Computed values

formula  space group  case  lab value  functional  remark  result
HfPtSi  Pnma, orthorhombic  (110) surface, 6.7 Å thick layer  -  GGA-PBEsol  -  work function 4.16 eV
nickel monoaluminide  R-3m, rhombohedral  (11-20) surface, 4.1 Å thick layer  -  r2SCAN meta-GGA  -  density of states within about 0.2 eV of the Fermi level 0.830 states/eV per atom
W2MoSi6  Immm, orthorhombic  (001) surface, 19.4 Å thick layer  -  PET-OMat-S (machine-learned potential)  -  surface energy 2.56 J/m2
ordered Hg0.2Mg0.8Te  I-4, tetragonal  -  -  HSE06@PBE  -  calculated band gap 2.42 eV
orthorhombic dinickel silicide  -  -  volume = 10.92 Å³/atom (diffraction)  MACE-MPA-0 (machine-learned potential)  -  volume 11.0 Å³/atom
matlockite-type BaFI  -  (100) surface, 11.5 Å thick layer  -  RPBE  -  electron affinity 1.49 eV
hcp Ni  P63/mmc  (0001) surface, 8.0 Å film  -  r2SCAN meta-GGA  doubtful: the cells may be in different spin or electronic states, so their differences needn't come from the stated change  net magnetic moment 0.68 μB/atom
ZnIn2Te2Se2  Fmm2, orthorhombic  -  -  rSCAN  -  hole mass (harmonic mean over directions) 0.253 m_e
WTiC2  P-6m2, hexagonal  (11-20) surface, 3.6 Å thick layer  -  GGA-PBE  doubtful: the k-mesh, or the interpolation on it, may be too coarse  density of states within about 0.2 eV of the Fermi level 0.632 states/eV per atom
α-SnO  P4/nmm  neutral H interstitial, 32-atom cell, Sn-rich  -  PBE+D3(BJ)  -  formation energy 1.22 eV
MnP-type nickel monosilicide  -  (100) surface, 5.2 Å thick layer  NiSi (Pnma): work function = 4.82 eV  GGA-PBE  -  work function 4.92 eV
ordered Si0.5Ge0.5  R3m, rhombohedral  neutral antisite germanium on the silicon sublattice (Ge_Si) (next to 1 Ge and 3 Si), Si-rich limit, 32-atom supercell under +0.5% (0001) biaxial strain ({111} of the parent cubic lattice)  -  MACE-MPA-0 (machine-learned potential)  -  formation energy 0.00 eV